Simulation summary

Task: estimate the r2SCAN+U result for InPuCl5 [P1].
Answer: atomic volume 29 Å³/atom

Task: estimate the r2SCAN+rVV10 result for Fr2NaYbCl6 [Fm-3m].
Answer: atomic volume 30 Å³/atom

Task: estimate the r2SCAN+rVV10 result for Cs4TlBi3 [Pmm2].
Answer: atomic volume 50 Å³/atom

Task: estimate the r2SCAN meta-GGA result for KFeZrS3 [Cmcm].
Answer: atomic volume 22 Å³/atom

Q: What does r2SCAN meta-GGA give for fcc Pa?
A: The atomic volume is 25 Å³/atom.
In the lab, Pa (I4/mmm) shows a volume of 24.94 Å³/atom (diffraction).

Q: What does r2SCAN+rVV10 give for PbS3Te [No. 62]?
A: The atomic volume is 25 Å³/atom.

Q: What does r2SCAN meta-GGA give for AgCdF6Rb2 [No. 139]?
A: The atomic volume is 17 Å³/atom.

Task: estimate the r2SCAN meta-GGA result for Pd4Sn12Sr [No. 204].
Answer: atomic volume 25 Å³/atom

Q: What does r2SCAN meta-GGA give for BaCu2Sn [No. 166]?
A: The atomic volume is 25 Å³/atom.

Q: What does r2SCAN+rVV10 give for AgBi2 [C2/m]?
A: The atomic volume is 27 Å³/atom.

Task: estimate the r2SCAN+rVV10 result for C4H4Br2CuN8O6 [No. 14].
Answer: atomic volume 11 Å³/atom
When it is measured, the volume is 11.94 Å³/atom (298 K, diffraction).

Task: estimate the r2SCAN+rVV10 result for BiCl4Rb [No. 15].
Answer: atomic volume 34 Å³/atom

Q: What does r2SCAN+rVV10 give for AsCdI3Zn2 [No. 6]?
A: The atomic volume is 32 Å³/atom.

Q: What does r2SCAN meta-GGA give for Pd2PtSn2 [No. 36]?
A: The atomic volume is 18 Å³/atom.

Task: estimate the r2SCAN meta-GGA result for SSc2Sn [No. 166].
Answer: atomic volume 21 Å³/atom

Task: estimate the r2SCAN+U+rVV10 result for CsI8MnTl2 [No. 10].
Answer: atomic volume 38 Å³/atom

Task: estimate the r2SCAN meta-GGA result for NiAg3Au12 [P4/mmm].
Answer: atomic volume 17 Å³/atom

Q: What does r2SCAN+rVV10 give for H2S [No. 142]?
A: The atomic volume is 16 Å³/atom.
When H2S (P42) is measured, the volume is 15.50 Å³/atom (diffraction).

Q: What does r2SCAN meta-GGA give for Al5CaNi2 [No. 71]?
A: The atomic volume is 17 Å³/atom.

Q: What does r2SCAN meta-GGA give for Co2RhIr [I-4m2]?
A: The atomic volume is 13 Å³/atom.

Q: What does r2SCAN meta-GGA give for Nd2Se5Zr [No. 62]?
A: The atomic volume is 25 Å³/atom.

Q: What does r2SCAN+rVV10 give for F8H11N [No. 14]?
A: The atomic volume is 8 Å³/atom.
Experimentally, it has a volume of 9.36 Å³/atom (diffraction).

Q: What does r2SCAN meta-GGA give for Ca2CuMg2P3 [No. 194]?
A: The atomic volume is 20 Å³/atom.

Q: What does r2SCAN meta-GGA give for AgI2O6 [No. 4]?
A: The atomic volume is 16 Å³/atom.

Task: estimate the r2SCAN meta-GGA result for RuSn2Y2 [No. 12].
Answer: atomic volume 24 Å³/atom

Task: estimate the r2SCAN meta-GGA result for Al16Pt7Ti6 [No. 225].
Answer: atomic volume 16 Å³/atom

Task: estimate the r2SCAN meta-GGA result for Lu2Pd2O7 [Fd-3m].
Answer: atomic volume 11 Å³/atom

Task: estimate the r2SCAN+U result for FeLaO4 [No. 2].
Answer: atomic volume 13 Å³/atom

Task: estimate the r2SCAN+rVV10 result for Bi2CaLa2 [No. 127].
Answer: atomic volume 34 Å³/atom

Task: estimate the r2SCAN+U result for Li4Mn3Fe(BO3)4 [P1].
Answer: atomic volume 10 Å³/atom

Task: estimate the r2SCAN+rVV10 result for C22H10Cl6 [P-1].
Answer: atomic volume 12 Å³/atom

Q: What does r2SCAN meta-GGA give for Au4Pd4Ta [No. 139]?
A: The atomic volume is 16 Å³/atom.